First-principles data

Within TPSS, a sheet of Sn2SSe3 (space group Pc) (2 layers) is found to have a theoretical smallest direct gap of 0.990 eV. The (112̄0) surface of rhombohedral CdZn₄Se₅ (space group R3m) (4.0-Å-thick slab) was studied in LDA, where its theoretical smallest direct gap equals 2.285 eV. In experiments on Cd0.2Zn0.8Se (alloy, zincblende, F-43m), the band gap is 2.37 eV (film, 300 K, spectroscopic ellipsometry). Within revPBE+D3(BJ), the (001) surface of villiaumite (sodium fluoride) (9.3-Å-thick slab) is found to have a theoretical smallest direct gap of 5.679 eV. In experiments on bulk NaF (Fm-3m), the band gap is 11.5 eV. The (001) surface of rock-salt SrS (space group Fm-3m) (12.0 Å film) was studied in PBEsol, where its theoretical smallest direct gap equals 2.339 eV. Experimentally, bulk SrS (NaCl structure, Fm-3m) has a smallest direct gap of 4.83 eV (2 K, at X).